Calculations on Hf2Pd3Ag (P4mm) (+0.5% uniaxial strain along [001]) with PBEsol+SOC yield a density of electronic states g(E) within roughly 0.2 eV on either side of the Fermi level of 0.377 states/eV per atom.
Measurements on LaMnSi (P4/nmm) find an ordered moment of 3.27 μB (for Mn, at 1.4 K, by neutron diffraction, on a polycrystal). With LDA, we obtain for LaMnSi (P4/nmm) a density of electronic states g(E) within roughly 0.2 eV on either side of the Fermi level of 0.908 states/eV per atom, a degree of spin polarisation around EF of -56.29 % and a largest atomic spin magnetic moment of 1.648 μ_B.
With PBEsol, we obtain for HfZr2Ru3 (P4/mmm) a density of electronic states g(E) within roughly 0.2 eV on either side of the Fermi level of 0.288 states/eV per atom, a Voigt–Reuss–Hill shear modulus of 90.70 GPa, an E_Hill of 236.8 GPa, an elastic modulus C11 of 368.8 GPa, an elastic modulus C12 of 117.1 GPa and an elastic modulus C13 of 121.7 GPa.
With SCAN, we obtain for Zr2Te (P63/mmc) (on the lattice of Zr2Se) a density of electronic states g(E) within roughly 0.2 eV on either side of the Fermi level of 0.379 states/eV per atom.
Calculations on Ga2PSb (R3m) (+2.4% uniaxial strain along [0001], other dimensions held) with BEEF-vdW yield a density of electronic states g(E) within roughly 0.2 eV on either side of the Fermi level of 0.065 states/eV per atom, an energy relative to the unstrained structure of 4.979 meV atom⁻¹ and a σ_uniaxial (tensile > 0) of 2.667 GPa.
With LDA, we obtain for NbWMo2 (P4/mmm) a density of electronic states g(E) within roughly 0.2 eV on either side of the Fermi level of 0.492 states/eV per atom and an average band velocity magnitude at EF of 7.170 10⁵ m/s.
With r²SCAN, we obtain for Nb2Cu3 (Immm) (on the lattice of Nb2Pd3) a density of electronic states g(E) within roughly 0.2 eV on either side of the Fermi level of 0.769 states/eV per atom.
Calculations on YPdLi4 (F-43m) with HSE06 yield a density of electronic states g(E) within roughly 0.2 eV on either side of the Fermi level of 0.746 states/eV per atom, an elastic modulus C11 of 43.43 GPa, an elastic modulus C12 of 33.31 GPa and an elastic modulus C44 of -29.65 GPa.
With r2SCAN+D3(BJ), we obtain for V4WRu (Cmmm) (-2% biaxial strain in the (001) plane) a density of electronic states g(E) within roughly 0.2 eV on either side of the Fermi level of 0.464 states/eV per atom, an energy relative to the unstrained structure of 14.76 meV atom⁻¹ and an average in-plane stress (σxx + σyy)/2 (tensile > 0) of -9.149 GPa.
Calculations on WPt3 (Pm-3m) (on the lattice of WNi3) with r²SCAN yield a density of electronic states g(E) within roughly 0.2 eV on either side of the Fermi level of 1.062 states/eV per atom and an average band velocity magnitude at EF of 4.222 10⁵ m/s.
Calculations on AlCu (P6/mmm) (+1.2% uniaxial strain along [1-100]) with r²SCAN yield a density of electronic states g(E) within roughly 0.2 eV on either side of the Fermi level of 0.287 states/eV per atom, an energy relative to the unstrained structure of 0.759 meV atom⁻¹ and a σ_uniaxial (tensile > 0) of 1.534 GPa.
Calculations on CoIrGe2 (Pmn21) (+2% uniaxial strain along [010], other dimensions held) with r²SCAN yield a density of electronic states g(E) within roughly 0.2 eV on either side of the Fermi level of 0.696 states/eV per atom, an energy relative to the unstrained structure of 5.723 meV atom⁻¹ and a σ_uniaxial (tensile > 0) of 6.169 GPa.
With r2SCAN+rVV10, we obtain for CrCo2In (Fm-3m) (on the lattice of TiCo2In) a density of electronic states g(E) within roughly 0.2 eV on either side of the Fermi level of 1.303 states/eV per atom, an average band velocity magnitude at EF of 1.759 10⁵ m/s, a degree of spin polarisation around EF of -7.34 % and a largest atomic spin magnetic moment of 2.391 μ_B.
Calculations on Mg6GaAl (Amm2) with HSE06 (remark: doubtful) yield a density of electronic states g(E) within roughly 0.2 eV on either side of the Fermi level of 0.396 states/eV per atom.
Calculations on stannite Cu2MnSnSe4 (I-42m) (-1% biaxial strain in the (001) plane) with r2SCAN+rVV10 yield a density of electronic states g(E) within roughly 0.2 eV on either side of the Fermi level of 0.046 states/eV per atom, a degree of spin polarisation around EF of 58.71 % and a largest atomic spin magnetic moment of 4.385 μ_B.
Calculations on PdRhIn2 (Fm-3m) with BEEF-vdW yield a density of electronic states g(E) within roughly 0.2 eV on either side of the Fermi level of 0.553 states/eV per atom, an average band velocity magnitude at EF of 6.418 10⁵ m/s, a Voigt–Reuss–Hill shear modulus of 27.31 GPa, an E_Hill of 76.15 GPa, an elastic modulus C11 of 130.4 GPa and an elastic modulus C12 of 114.6 GPa.
With r²SCAN, we obtain for Ti2NbSi2 (P4/mbm) (-1.5% uniaxial strain along [110]) a density of electronic states g(E) within roughly 0.2 eV on either side of the Fermi level of 0.445 states/eV per atom, an energy relative to the unstrained structure of 3.191 meV atom⁻¹ and a σ_uniaxial (tensile > 0) of -4.358 GPa.
Calculations on MgHfAu2 (Fm-3m) with SOGGA yield a density of electronic states g(E) within roughly 0.2 eV on either side of the Fermi level of 0.479 states/eV per atom and an average band velocity magnitude at EF of 6.659 10⁵ m/s.
With r²SCAN, we obtain for Sc2S (P-3m1) (on the lattice of Sc2Se) a density of electronic states g(E) within roughly 0.2 eV on either side of the Fermi level of 1.105 states/eV per atom, an average band velocity magnitude at EF of 2.319 10⁵ m/s, a directionally averaged bare plasma frequency of 2.924 eV, a Drude ħω_p (ab-plane component) of 2.831 eV, an intraband plasma energy for polarisation parallel to the c axis of 3.102 eV and a ⟨ρλ⟩ (orientational average) of 15.15 10⁻¹⁶ Ω m².
Calculations on In2Ga2Sb3As (P3m1) (+1.5% biaxial strain in the (0001) plane) with HSE06 yield a density of electronic states g(E) within roughly 0.2 eV on either side of the Fermi level of 0.040 states/eV per atom, an energy relative to the unstrained structure of 4.470 meV atom⁻¹ and an average in-plane stress (σxx + σyy)/2 (tensile > 0) of 1.525 GPa.
With N12-SX, we obtain for NbS (P-6m2) a density of electronic states g(E) within roughly 0.2 eV on either side of the Fermi level of 0.491 states/eV per atom and an average band velocity magnitude at EF of 7.695 10⁵ m/s.
With r²SCAN, we obtain for CdYZn4 (P6/mmm) (on the lattice of MgYZn4) a density of electronic states g(E) within roughly 0.2 eV on either side of the Fermi level of 0.423 states/eV per atom, a directionally averaged bare plasma frequency of 5.826 eV, a Drude ħω_p (ab-plane component) of 6.030 eV, an intraband plasma energy for polarisation parallel to the c axis of 5.397 eV, a ⟨ρλ⟩ (orientational average) of 11.55 10⁻¹⁶ Ω m² and an ab-plane ρ × λ of 10.82 10⁻¹⁶ Ω m².
With PBEsol, we obtain for ZnMoPt6 (P4/mmm) (on the lattice of MgMoPt6) a density of electronic states g(E) within roughly 0.2 eV on either side of the Fermi level of 0.675 states/eV per atom.
Calculations on Ca2PdNiZn (Imm2) (+3% biaxial strain in the (001) plane) with r²SCAN yield a density of electronic states g(E) within roughly 0.2 eV on either side of the Fermi level of 0.474 states/eV per atom, an energy relative to the unstrained structure of 10.53 meV atom⁻¹ and an average in-plane stress (σxx + σyy)/2 (tensile > 0) of 2.793 GPa.
Calculations on CaRhZn2 (R3m) (on the lattice of CaAgZn2) with r2SCAN+SOC yield a density of electronic states g(E) within roughly 0.2 eV on either side of the Fermi level of 0.522 states/eV per atom and an average band velocity magnitude at EF of 4.779 10⁵ m/s.
Calculations on Mg4YSc3Ir2 (Amm2) (-1.5% biaxial strain in the (010) plane) with MS-B86bl yield a density of electronic states g(E) within roughly 0.2 eV on either side of the Fermi level of 0.570 states/eV per atom, an energy relative to the unstrained structure of 2.491 meV atom⁻¹ and an average in-plane stress (σxx + σyy)/2 (tensile > 0) of -1.188 GPa.
Calculations on AuBiOTe (Cmme) (at 1.5 GPa) with MS2 yield a density of electronic states g(E) within roughly 0.2 eV on either side of the Fermi level of 0.021 states/eV per atom.
With HSE06, we obtain for NbPtNi4 (F-43m) a density of electronic states g(E) within roughly 0.2 eV on either side of the Fermi level of 0.486 states/eV per atom, a Voigt–Reuss–Hill shear modulus of 111.0 GPa, an E_Hill of 290.0 GPa, an elastic modulus C11 of 388.3 GPa, an elastic modulus C12 of 180.8 GPa and an elastic modulus C44 of 116.1 GPa.
With rev-vdW-DF2, we obtain for SnGeSi (C2/m) (-2.4% biaxial strain in the (100) plane, other dimensions held) a density of electronic states g(E) within roughly 0.2 eV on either side of the Fermi level of 0.038 states/eV per atom.
With r2SCAN+rVV10, we obtain for Ca2HfZrSbP3 (Pm) (at 4 GPa) a density of electronic states g(E) within roughly 0.2 eV on either side of the Fermi level of 0.149 states/eV per atom.
With HSE06, we obtain for LaPtGe2Si (I4mm) a density of electronic states g(E) within roughly 0.2 eV on either side of the Fermi level of 0.218 states/eV per atom.
Calculations on Rh3NiGa2 (P-3m1) with rVV10 yield a density of electronic states g(E) within roughly 0.2 eV on either side of the Fermi level of 0.831 states/eV per atom, a degree of spin polarisation around EF of -41.20 % and a largest atomic spin magnetic moment of 0.668 μ_B.